{"formula": "pyrite-type As2Si", "xc": "OFR2", "unit cell dimension a [Å]": 6.037, "experiment": "a = 6.023 Å (diffraction)"}
{"formula": "BNaO2", "sg": "R-3c, #167", "xc": "HSE06", "theoretical minimum vertical gap between the valence and conduction bands [eV]": 5.91}
{"formula": "chalcopyrite CdGeP2", "sg": "I-42d, #122", "xc": "r2SCAN+D4", "unit cell dimension a [Å]": 5.739, "c [Å]": 10.790, "experiment": "a = 5.741, c = 10.775 Å"}
{"formula": "orthorhombic B2Os", "sg": "Pmmn, #59", "xc": "rev-vdW-DF2", "mean atomic volume [Å^3/atom]": 9.2, "experiment": "volume 9.14 Å³/atom (diffraction)"}